According to HSE06@PBE, MgZnO₂ [C2/m, #12] has a calculated widest gap in the density of states around EF of 3.788 eV and a calculated HOMO-LUMO energy gap ΔEHL of 3.788 eV. Experimentally, MgZnO2 (alloy, P63mc) has a band gap of 4.5 eV (film).
According to GGA-PBEsol, CdHgZn2S4 [P3m1] has a calculated widest gap in the density of states around EF of 0.724 eV and a calculated HOMO-LUMO energy gap ΔEHL of 0.724 eV.
According to HSE06@PBE, a neutral Se-on-Te antisite (site 6 of 8) in Bi5SbSeTe8 [P1] (30-atom cell) has a calculated widest gap in the density of states around EF of 0.497 eV and a calculated HOMO-LUMO energy gap ΔEHL of 0.497 eV.
According to HSE, neutral P on the Br site (P_Br) in a sheet of MoPBr (36-site supercell) has a calculated widest gap in the density of states around EF of 0.410 eV and a calculated HOMO-LUMO energy gap ΔEHL of 0.253 eV.
At the GGA-PBEsol level, a Ga-on-Zn substitution (Ga_Zn) in Zn₂SeTe [P-4m2, #115] (1-in-16 replacement) shows a calculated widest gap in the density of states around EF of 0.637 eV and a calculated HOMO-LUMO energy gap ΔEHL of 0.000 eV. Measurements on undoped ZnSe0.5Te0.5 (alloy, F-43m) find a band gap of 2.12 eV.
According to HSE06@PBE, Ba₂PbSnO₆ [C2/m, #12] has a calculated widest gap in the density of states around EF of 1.112 eV and a calculated HOMO-LUMO energy gap ΔEHL of 0.933 eV.
According to PBE0@PBE, Si₂GeO₆ [C2, #5] has a calculated widest gap in the density of states around EF of 7.472 eV and a calculated HOMO-LUMO energy gap ΔEHL of 7.472 eV.
According to GGA-PBE, an Al-on-Pb substitution (Al_Pb) in Rb₂PbO₃ [Cmc2₁, #36] (1-in-6 replacement) has a calculated widest gap in the density of states around EF of 0.695 eV and a calculated HOMO-LUMO energy gap ΔEHL of 0.695 eV.
At the rev-vdW-DF2 level, 3R-molybdenum diselenide shows a calculated widest gap in the density of states around EF of 0.816 eV and a calculated HOMO-LUMO energy gap ΔEHL of 0.816 eV. When MoSe2 (3-layer polytype, R3m) is measured, the optical gap is 1.4 eV (nanostructure, 2 layers, 4 K, photoluminescence).
According to optB88-vdW, a Sb-on-S substitution (Sb_S) (site 1 of 4) in W₃MoS₈ [Pmm2, #25] (1-in-16 replacement) (remark: doubtful: the moment doesn't fit the electron count, so bands are partly filled on this k-mesh) has a calculated widest gap in the density of states around EF of 0.654 eV and a calculated HOMO-LUMO energy gap ΔEHL of 0.000 eV. Experimentally, Mo0.25W0.75S2 (alloy, P63/mmc) has a band gap of 2.27 eV (1 layer, 300 K, scanning tunnelling spectroscopy).
According to HSE03, a neutral S vacancy in CuGaSSe [Cc] (under +0.75% of biaxial strain in the (001) plane ({001} on the underlying tetragonal axes), 32-atom cell) has a calculated widest gap in the density of states around EF of 1.314 eV and a calculated HOMO-LUMO energy gap ΔEHL of 1.314 eV. As measured, undoped CuGaSSe (I-42d) has an optical gap of 1.92 eV (temperature not clearly stated, probably 77 K, absorption).
At the PBEsol0 level, HfSiC₂ [R3m, #160] shows a calculated widest gap in the density of states around EF of 2.714 eV and a calculated HOMO-LUMO energy gap ΔEHL of 2.714 eV.
According to SCAN, a Cl-on-Se substitution (Cl_Se) (site 3 of 3) in HfSnS₂Se₂ [Cm, #8] (doped with 25% chlorine) has a calculated widest gap in the density of states around EF of 0.324 eV and a calculated HOMO-LUMO energy gap ΔEHL of 0.000 eV.
At the PBE0 level, a neutral missing O atom (V_O) (next to 3 Ga and 1 Sc) in Sc₂InGaO₆ [P-3m1, #164] (30-site supercell) shows a calculated widest gap in the density of states around EF of 3.320 eV and a calculated HOMO-LUMO energy gap ΔEHL of 3.320 eV.
According to HSE06@PBE, an O-on-N substitution (O_N) (site 3 of 8) in ZrSi₂N₄ [Pm, #6] (doped with 6.25% oxygen) has a calculated widest gap in the density of states around EF of 1.686 eV, a calculated HOMO-LUMO energy gap ΔEHL of 1.359 eV, a total spin magnetic moment of the cell of 1 μB and a largest local spin magnetic moment μ_spin of 0.221 μB.
According to PBEsol+D3, a Sn-on-Al substitution (Sn_Al) (site 1 of 5) in GaAl₅Sb₆ [P3m1, #156] (1-in-15 replacement) has a calculated widest gap in the density of states around EF of 0.558 eV and a calculated HOMO-LUMO energy gap ΔEHL of 0.000 eV.